Computed values

At the DFT (r2SCAN) level, In$_{4}$P$_{2}$AsSb (Pm, #6) (-0.75% uniaxial strain parallel to [001]) shows a V/N of 28.6 A^3/atom. According to DFT (PBEsol), MnWO4 (P2/c) (no spin) has an energy relative to the FM-initialized state of 1004 meV per Mn atom. At the DFT (PBE) level, a 2D form of SnBiSbTe$_{4}$ shows a valence band maximum below the vacuum level of 5.10 eV. According to EDIP (force field), hexagonal diamond elemental silicon (P6$_{3}$/mmc, #194) has a B$_{0}$ of 100 GPa. In experiments on Si (Fd-3m), the bulk modulus is 99 GPa (experimental reference value). At the DFT (PBEsol) level, monoclinic Nb$_{6}$C$_{5}$ shows a shortest center-to-vertex distance in the Nb coordination polyhedron of 2.104 angstrom and a distance from niobium to the furthest atom in its first coordination sphere of 2.255 angstrom. At the PET-MAD-S 1.6 (machine-learned potential) level, Al$_{3}$P$_{2}$As (Pmm2, #25) (shear strain of +3.6% between the [001] and [100] directions) (remark: without LO-TO splitting) shows a highest phonon wavenumber at q = 0 (without LO–TO splitting) of 461 cm^-1. At the PET-OMat-S (machine-learned potential) level, indium mononitride ((10$\bar{1}$0)-plane biaxial strain: -3%) shows a lowest Γ-point phonon frequency excluding acoustic modes (imaginary reported as negative) of 83.85 cm^-1. At the PET-OMAD-S+D3(BJ) (machine-learned potential) level, As4P3Cl3 (Pc) (remark: without LO-TO splitting) shows a highest phonon wavenumber at q = 0 (without LO–TO splitting) of 438 cm^-1. According to DFT (PBEsol), Al$_{4}$AsN$_{3}$ (P$\bar{4}$3m, #215) (remark: without LO-TO splitting) has a highest phonon wavenumber at q = 0 (without LO–TO splitting) of 578 cm^-1. According to DFT (r2SCAN), K$_{3}$Ni$_{2}$F$_{9}$ (P6$_{3}$/mmc, #194) has a magnetic moment per atom of 0.14 μ_B/atom. At the PET-OMat-S (machine-learned potential) level, CoNiSi$_{2}$ (Pmm2, #25) shows a V/N of 11.4 A^3/atom. At the DFT (PBEsol) level, Ta$_{2}$MoC$_{3}$ (I4/mmm, #139) (-3% uniaxial strain parallel to [100]) shows a density of states within about 0.2 eV of the Fermi energy of 0.377 states/eV per atom. According to DFT (PBEsol), NbAs (Fm-3m) has a ρ$_{calc}$ of 7.877 g/cc, a mean NN distance of 2.606 angstrom, an a of 5.211 angstrom and a mean As-site bond distance (CN = 6) of 2.606 angstrom. Measurements on NbAs (tetragonal, I41md) find a density of 7.93 g/cm³. According to PBE+D3(BJ), V2S3Se (P-6m2) (P-6m2 order with 15% unlike pairs) has an enthalpy of formation of -0.91 eV per atom. At the PET-OMAD-S+D3(BJ) (machine-learned potential) level, Ba$_{3}$SnS$_{5}$ (I4/mcm, #140) ((001)-plane biaxial strain: +2%) shows a V/N of 26.9 A^3/atom. At the WC level, ZnGeCl$_{6}$ (R$\bar{3}$, #148) shows a CBM effective mass of 0.52 m0. According to DFT (PBEsol), Sc$_{6}$GaN$_{7}$ (C2/m, #12) has a G$_{Hill}$ of 148.0 GPa and a polycrystalline Young's modulus (Hill) of 360.4 GPa. According to DFT (PBE), L12 AgPt$_{3}$ has an enthalpy of formation of 0.03 eV per atom. According to hybrid DFT (HSE06), cubic lanthanum aluminium oxide (Pm$\bar{3}$m, #221) has a theoretical E$_{g}$ (direct) of 4.989 eV. As measured, LaAlO3 (R-3c) has a band gap of 5.6 eV (single crystal, optical measurement). According to PBE+U, CrBO3 (R-3c) has a V/N of 9.1 A^3/atom. In the lab, it shows a volume of 8.59 Å³/atom (diffraction). According to PET-OMat-S (machine-learned potential), β-antimony dioxide (C2/c, #15) (-0.8% uniaxial strain parallel to [001]) has a V/N of 13.4 A^3/atom. In experiments on unstrained SbO2 (C2/c), the volume is 12.66 Å³/atom (diffraction). According to GW (G0W0@PBE), WMoS$_{2}$Se$_{2}$ (P$\bar{6}$m2, #187) ((0001)-plane biaxial strain: -1%) has a theoretical E$_{g}$ (direct) of 1.669 eV. In experiments on WMoS2Se2 (alloy, P63/mmc), the optical gap is 1.74 eV (nanostructure, UV-Vis absorbance). According to DFT (PBEsol), TaSbO$_{5}$ (I4mm, #107) (at 5 GPa) has a relative volume change of -3.896 %. At the rev-vdW-DF2 level, copper zinc tin selenide (P4mm, #99) shows a density of states within about 0.2 eV of the Fermi energy of 0.486 states/eV per atom.